Calculated properties

Formula & Symmetry & Case & Functional & V/N [Å³ per atom] & experiment \\
\hline
orthorhombic Rh$_3$Sn & Fmmm & - & SCAN+rVV10 & 15 & - \\
trigonal indium thiobromide & P3m1 & - & PET-OMat-S+D3(BJ) (machine-learned potential) & 26 & - \\
tetragonal Rb$_2$MgCl$_4$ & I4/mmm & - & r2SCAN+D3(BJ)-ATM & 28 & - \\
rhombohedral Sn$_2$Ge$_3$S$_2$Se$_3$ & R3m & pressure: 2 GPa & DFT (LDA) & 21 & - \\
trigonal MgYAu$_2$Zn$_2$ & P$\bar{3}$m1 & - & hybrid DFT (HSE06) & 19 & - \\
PbSn3Se4 & Cmmm & - & MACE-MPA-0 (machine-learned potential) & 28 & - \\
hexagonal LiSrP & P$\bar{6}$m2 & (11$\bar{2}$0) in-plane biaxial strain of +1.2% & DFT (LDA) & 22 & - \\
hexagonal HfTiCSb & P6$_3$mc & - & DFT-PBEsol & 16 & - \\
rhombohedral Ba$_2$SrMnReO$_8$ & R3m & - & HISS & 16 & - \\
TaNbPt2 & C2/m & - & DFT (r2SCAN) & 16 & - \\
K2NaAg3Sb2 & R-3m & - & PET-OMat-S+D3(BJ) (machine-learned potential) & 28 & - \\
tetragonal LuSbSe & I4/mmm & - & r2SCAN-L & 25 & - \\
BaCaZn2Ge2 & P-3m1 & - & hybrid DFT (HSE06) & 25 & - \\
tetragonal ScNiAl$_2$ & P4/mmm & - & DFT-PBEsol & 15 & - \\
Ba2Hf3S8 & C2/m & - & DFT (r2SCAN) & 27 & - \\
PdTe2 & P-3m1 & -2.25% uniaxial strain along [0001] & DFT-PBEsol & 24 & unstrained PdTe2 (P-3m1): volume = 23.90 Å³/atom (113 K, diffraction) \\
Ga2AlP2As & I-4m2 & at 3 GPa & DFT (r2SCAN) & 20 & - \\
hexagonal Li$_3$Ru & P6$_3$/mmc & - & SOGGA & 13 & - \\
trigonal GaAlAsSb & P3m1 & - & PET-OMAD-S (machine-learned potential) & 26 & - \\
tetragonal TiIrRhSn & I$\bar{4}$m2 & - & r2SCAN+rVV10 & 15 & - \\
Nb2GaC & R-3m & - & hybrid DFT (HSE06) & 14 & - \\
tetragonal Pb$_2$TiNbO$_6$ & P4/mmm & (001) in-plane biaxial strain of -1% & HISS & 12 & - \\
trigonal ordered Mg$_{0.5}$Zn$_{0.5}$Se & P3m1 & pressure: 4.5 GPa & DFT (LDA) & 22 & - \\
tetragonal CaWSe$_4$ & I4$_1$/a & - & PET-OMAD-S (machine-learned potential) & 27 & - \\
rhombohedral Mg$_2$BiSbO$_6$ & R$\bar{3}$ & - & DFT (r2SCAN) & 13 & - \\
Hf2GaC & R-3m & +0.75% uniaxial strain along [11-20] & DFT (r2SCAN) & 16 & - \\
CuCo2Al3 & P4/mmm & - & DFT (r2SCAN) & 12 & - \\
L12 TaRh$_3$ & Pm$\bar{3}$m & - & r2SCAN+rVV10 & 14 & volume = 14.38 Å³/atom (diffraction) \\
2H-molybdenum(IV) telluride & - & - & r2SCAN+rVV10 & 26 & volume = 24.96 Å³/atom (diffraction) \\
hexagonal Zn$_4$InGaO$_7$ & P6$_3$/mmc & (0001) in-plane biaxial strain of -1.2% & BEEF-vdW & 12 & - \\
ZrV2S4Se2 & P-3m1 & -1.5% biaxial strain in the (0001) plane & rVV10 & 20 & - \\
monoclinic BiPTe$_2$I$_2$ & Pm & - & rVV10 & 36 & - \\